Calculated properties

crystal	symmetry	system	experimental value	functional	remark	ionization energy [eV]
(112̄0) ZnSnSb₂ surface	R3m, #160	4.4 Å slab	-	PBEsol	-	4.80
InBi	F-43m	(110) surface, 9.7 Å film	-	PBE	-	4.13
(112̄0) GaAlO₃ surface	R3m, #160	9.2 Å slab	-	PBEsol	-	6.81
(101̄0) ScAlN₂ surface	R3̄m, #166	5.3 Å slab	-	HSE06	-	5.03
alpha-SnS	Pnma, #62	atomically thin sheet, 1L	SnS (Pnma): ionisation energy 4.71 eV (single crystal, 300 K, XPS)	HSE06@PBE	-	4.98
(010) Ta₂O₅ surface	Pmmn, #59	6.6 Å slab	-	r2SCAN	-	5.88
Bi₂Te₂S	R3̄m, #166	atomically thin sheet, 3-layer stack	-	PBE+D3(BJ)	-	5.01
baddeleyite (ZrO₂)	-	(001) slab, 10.6 Å slab	-	PBE	-	7.12
In₃Se₂S	Cm, #8	atomically thin sheet, 2-layer stack	-	optB88-vdW	doubtful	6.00
Sb₂Se₂Te	R3m, #160	atomically thin sheet, 1L	-	r2SCAN+D4	doubtful	5.06
SnGeS2	-	Al substituting for Sn in a sheet, 25% Al	-	LDA	doubtful	4.65
CrSiS₃	-	atomically thin sheet	-	PBE	not the ground state	5.87
In2PAs	R3m	(11-20) surface, 10.6 Å film	-	PBEsol+D3	-	4.98
(010) Ga₃AlAs₄ surface	Cm, #8	6.1 Å slab	-	PBE	-	5.12
Ga₃Te₂Se	Cm, #8	atomically thin sheet, 2-layer stack	-	PBE+D3(BJ)	-	5.03
CuPt-ordered InAlP2	R3m	(11-20) surface, 6.0 Å film	-	PBEsol	-	5.49
(112̄0) CuPt-ordered GaAlAs₂ surface	-	4.1 Å slab	-	PBE+D3(BJ)	-	5.42
brucite-type CdH₂O₂	-	atomically thin sheet, 2-layer stack	-	rev-vdW-DF2	-	4.54
(010) GeSc₂SeTe₃ surface	Imm2, #44	8.7 Å slab	-	HSE06	-	4.71
NaYS2	R-3m	(11-20) surface, 4.0 Å film	-	optB88-vdW	-	5.92
Cs3BrI2	P4/mmm	(110) surface, 9.4 Å film	-	LDA	-	5.21
Ge₂SSe	P2₁/m, #11	atomically thin sheet, 4-layer stack	Ge2SSe (alloy, Pnma): ionisation energy 5.6 eV (XPS)	rVV10	-	4.93
(100) Ge₂Si surface	Pmn2₁, #31	slab thickness 4.0 Å, H-passivated	-	PW91	-	5.05
(001) wolframite-type ScTaO₄ surface	P2/c, #13	5.2 Å slab	-	PBE	-	6.82